Simulation summary

At the DFT (r2SCAN) level, intermetallic Li2AgSn (space group Fm-3m) shows a shear modulus of elasticity of 18 GPa and a Young's modulus (Y) of 49 GPa.

According to HSE06+D3, As2Se2S (space group Cc) has a calculated minimum direct energy gap of 1.45 eV and a ρ_calc of 4.65 g/cm^3.

At the RPBE against the same mixture level, MoB3P5 (space group P3m1) (compare: mixture) shows a RPBE reaction energy for formation from the competing phases of 38 meV atom⁻¹.

According to hybrid DFT (HSE06), La4BiO4Br (space group Cmmm) has a calculated energy gap of 2.3 eV.

According to hybrid DFT (HSE06), rubidium calcium bromide (Rb2CaBr4) (space group I4/mmm) has a calculated energy gap of 5.3 eV.

According to r2SCANh, barium manganese oxide (Ba4MnO5) (space group Pmmn) has a band gap calculated with the r2SCANh hybrid functional of 1.25 eV and a r²SCANh direct–fundamental gap difference of 0.00 eV.

At the r2SCAN+rVV10 level, Cr2CBr2 (space group P-3m1) shows a maximum local moment m_max of 2.39 μB and a magnetization of 0.00 T.

According to r2SCAN+U, CoCrO(PO4) (space group C2/c) has a largest altermagnetic band splitting of 0.53 eV and an average altermagnetic spin splitting of 0.101 eV.

At the DFT (r2SCAN) level, MnRuAs (space group Ima2) shows a calculated energy gap of 0.0 eV.

At the hybrid DFT (HSE06) level, LaTeI (space group P21/c) shows a calculated minimum direct energy gap of 2.32 eV.

At the DFT-PBEsol level, Mn4GeS8 (space group F-43m) shows a maximum local moment m_max of 0.93 μB, a magnetization of 0.23 T, an abs(P(EF)) of 45 % and an energetic preference for ferromagnetism over the lowest-lying alternative ordering of 20 meV per magnetic atom.

At the DFT (r2SCAN) level, trilithium tantalate (Li3TaO4) (space group Pmn21) shows a volume of 11 Å3/atom. In experiments on Li3TaO4 (C2/c), the volume is 9.39 Å³/atom (diffraction).

At the DFT-PBE level, lithium tantalum tungsten boride (LiTa2W2B5) (space group Cmcm) shows a volume of 11 Å3/atom.

According to r2SCAN+U, iron niobium iodide (FeNbI6) (space group P-1) has a ρ_calc of 5.38 g/cm^3, an energy relative to the most stable decomposition products of 93 meV atom⁻¹ and a density of states at the Fermi level of 0.11 per eV per atom.

According to DFT (r2SCAN), vanadium chromium hydride (VCrH2) (space group R-3m) (no spin) has an E_form of 0.0 eV per atom.

According to r2SCAN+U, rubidium lithium nickel fluoride (Rb2LiNiF6) (space group C2/m) has a volume of 14 Å3/atom.